{"compound": "SnGe3Si8", "space_group": "C2", "method": "GFN1-xTB (tight binding)", "average volume per atom [Å^3/atom]": 23.2}
{"compound": "SiO2", "space_group": "#82", "observed": "SiO2 (P3121): volume = 12.58 Å³/atom (diffraction)", "method": "PBE", "average volume per atom [Å^3/atom]": 16.5}
{"compound": "Si3C2Ge", "space_group": "I-4m2", "method": "PBE", "average volume per atom [Å^3/atom]": 13.4}
{"compound": "TiSi", "space_group": "#65", "method": "r2SCAN", "average volume per atom [Å^3/atom]": 14.4}